Compound; Symmetry; Case; observed; Method; Calculated band gap [eV]
Zr₅Se₄; I4/m; -1% axial strain in the [110] direction; -; GGA-PBEsol; 0.00
C22H12S2; P1; -; -; SCC-DFTB+LJ (tight binding); 1.61
Sn3Hg3Se2Te4; Cm; -; -; GGA-PBEsol; 0.00
SrTaNO₂; Pmc2₁; +1% axial strain in the [010] direction; unstrained SrTaNO2 (tetragonal perovskite, I4/mcm): band gap = 2.1 eV (powder, diffuse reflectance); WC; 1.23
SnGeS₂; P4/mmm; -; -; DFT-LDA; 0.00
Y₄OTe₅; C2/m; -; -; HSE; 0.34
Pt₂Pb₅; R3̄m; lattice fixed to that of Pt₂Sn₅; -; r²SCAN; 0.00
Ba₂Mg₄GaSn₃; P4̄m2; -; -; MS2; 0.00
Mn2FePt2CoAl2; P-4m2; -; -; GGA-PBEsol; 0.00
CrSeBr; C2/m; spins up-up-down; -; HSE; 1.99
Mg₃Cu₄In; I4/mmm; -; -; r2SCAN+SOC; 0.00
Mg₂Hg₂ZnTe₅; R3m; R3m configuration, 25% heteroatomic pairs; -; HSE; 1.12